We ran BLYP on monoclinic SnSi₆Ge₇ (No. 5) (under biaxial strain of +1% in the (100) plane) (remark: doubtful: it includes the strain energy of another functional's geometry) and found that its energy relative to the unstrained structure is -8.830 meV per atom.
When trigonal Cr₂C (dichromium carbide) (No. 162) is calculated with MACE-MPA-0 (machine-learned potential), the cell volume per atom is 10 A^3/atom.
When orthorhombic NbTi₃Si₂Ge₂ (No. 47) is calculated with DFT-PBEsol, the cell volume per atom is 15 A^3/atom.
We ran MACE-MPA-0 (machine-learned potential) on monoclinic ordered Sc₀.₅In₀.₃₇₅Ga₀.₁₂₅N (No. 6) and found that its cell volume per atom is 12 A^3/atom.
We ran DFT-PBE on monoclinic IrNi₃Ge₄ (No. 11) and found that its ⟨d_NN⟩ (Ir site, 10-fold coordination) is 2.652 angstrom.
When a 2D sheet of GeSSe is calculated with PET-MAD-S 1.6 (machine-learned potential), the E_form is -0.2 eV per atom.
We ran DFT-PBEsol on cubic CoNiAl (No. 216) and found that its computed energy band gap is 0.0 eV.
When orthorhombic Ta₂NbWO₈ (No. 44) is calculated with PET-MAD-S 1.6 (machine-learned potential), the softest optical mode frequency at q = 0 (negative if unstable) is 112.0 cm^-1.
We ran DFT (LDA) on tetragonal TiVO₄ (No. 119) (under biaxial strain of -1% in the (110) plane) and found that its net magnetization is 0.2 μB per atom.
We ran DFT-PBE on tetragonal Sr₂TiIrS₆ (No. 87) and found that its lattice parameter a is 6.289 angstrom, its c lattice constant is 10.57 angstrom, its D_calc is 4.827 g/cc, its ⟨d_NN⟩ is 2.513 angstrom, its shortest Ir nearest-neighbour distance is 2.358 angstrom and its maximum first-shell bond length around iridium is 2.518 angstrom.
When orthorhombic RbGd₂Au₃Te₅ (No. 63) is calculated with PBE+U, the lattice parameter a is 4.555 angstrom, the cell parameter along the b axis is 17.53 angstrom and the c lattice constant is 18.82 angstrom.
We ran PET-OMat-S (machine-learned potential) on Li2CaSiO4 (P3121) (-1.2% uniaxial strain along [0001]) and found that its cell volume per atom is 11 A^3/atom. When unstrained Li2CaSiO4 (I-42m) is measured, the volume is 10.33 Å³/atom (diffraction).
When orthorhombic ZrTi₂N₃ (No. 71) (under biaxial strain of -3% in the (001) plane) is calculated with DFT-r2SCAN, the lattice parameter a is 2.995 angstrom, the cell parameter along the b axis is 4.251 angstrom, the c lattice constant is 9.468 angstrom, the D_calc is 6.309 g/cc, the ⟨d_NN⟩ is 2.098 angstrom and the shortest N nearest-neighbour distance is 2.085 angstrom.
We ran PBE+D3(BJ) on monoclinic Bi₄AsTe₄I (No. 12) (under biaxial strain of +2% in the (100) plane) and found that its energy relative to the unstrained structure is 4.651 meV per atom and its mean in-plane stress σ_∥ (positive = tensile) is 1.114 GPa.
When tetragonal DyEuNi₂Pb (No. 136) is calculated with PBE+U, the lattice parameter a is 7.507 angstrom and the c lattice constant is 7.714 angstrom.
When a 2D sheet of ZrWS₂Se₂ is calculated with optB88-vdW (remark: doubtful), the average DOS within approximately ±0.2 eV of the Fermi level is 0.546 states/eV per atom.
We ran DFT-PBEsol on rhombohedral Tl₃AsS₃ (No. 160) (+2% equibiaxial strain in (11-20), other strain components zero) and found that its reciprocal of the direction-averaged inverse hole effective mass is 0.407 m_0, its energy relative to the unstrained structure is 2.844 meV per atom and its mean in-plane stress σ_∥ (positive = tensile) is 0.883 GPa.
When monoclinic ZrSc₅N₆ (No. 12) is calculated with DFT-PBE, the E_form is -1.9 eV per atom.
We ran LAK on hexagonal In₂Bi (No. 191) and found that its mean Fermi velocity ⟨v_F⟩ is 10.07 10⁵ m/s.
We ran r2SCAN+rVV10+SOC on In5Sn (R32) (+1% biaxial strain in the (0001) plane) (remark: doubtful: the k-mesh, or the interpolation on it, may be too coarse) and found that its average DOS within approximately ±0.2 eV of the Fermi level is 0.472 states/eV per atom.
We ran AM05 on rhombohedral InP₃ (indium triphosphide) (No. 166) (external pressure of 2 GPa) and found that its average DOS within approximately ±0.2 eV of the Fermi level is 0.135 states/eV per atom.
When monoclinic AgP₂ (silver diphosphide) (No. 14) (+2% equibiaxial strain in (001), other strain components zero) is calculated with DFT-PBEsol (remark: doubtful), the electron effective mass m* is 0.37 m_0.
We ran DFT-PBE on trigonal Cs₃BiSbBr₉ (No. 156) (-2.4% axial strain in the [1-100] direction) and found that its cell volume per atom is 41 A^3/atom.
When ZnAl2S4 (Fd-3m) is calculated with WC, the cell volume per atom is 18 A^3/atom. Experiment gives ZnAl2S4 (Fd-3m) a volume of 17.88 Å³/atom (diffraction).
When a 2D sheet of GeCrTe₃ is calculated with DFT-PBE, the valence band maximum below the vacuum level is 5.0 eV.
We ran PET-MAD-S 1.6+D3(BJ) (machine-learned potential) on triclinic ordered YGaAl₀.₅In₀.₅N₃ (No. 1) (under biaxial strain of +0.8% in the (001) plane) and found that its energy relative to the unstrained structure is 1.555 meV per atom and its mean in-plane stress σ_∥ (positive = tensile) is 2.220 GPa.
We ran DFT-r2SCAN on cubic NaGeI₃ and found that its reciprocal of the direction-averaged inverse hole effective mass is 0.032 m_0.
When ferroelectric LiNbO3 (R3c) (+1.5% biaxial strain in the (0001) plane) is calculated with SCAN (remark: doubtful), the electron effective mass m* is 1.16 m_0.
When monoclinic GeSi₂N₄ (No. 11) (under biaxial strain of +3% in the (001) plane) is calculated with GLLB-SC, the reciprocal of the direction-averaged inverse hole effective mass is 1.211 m_0.
When hexagonal Sc₁₂MnCoTe₄ (No. 189) is calculated with DFT-PBEsol, the lattice parameter a is 7.624 angstrom, the c lattice constant is 7.489 angstrom, the D_calc is 5.126 g/cc, the ⟨d_NN⟩ is 2.796 angstrom, the shortest Co nearest-neighbour distance is 2.584 angstrom and the maximum first-shell bond length around cobalt is 2.584 angstrom.
When tetragonal Al₂Co (No. 139) is calculated with DFT-PBE, the average DOS within approximately ±0.2 eV of the Fermi level is 0.494 states/eV per atom, the mean Fermi velocity ⟨v_F⟩ is 3.190 10⁵ m/s, the polycrystalline shear modulus in the Voigt-Reuss-Hill approximation is 64.38 GPa, the E_VRH is 167.8 GPa, the ħω_p (directional average) is 3.470 eV and the bare in-plane plasma frequency ω_p,ab is 3.752 eV.
When a 2D sheet of MnBi₂Te₄ is calculated with DFT-r2SCAN, the valence band maximum below the vacuum level is 4.9 eV.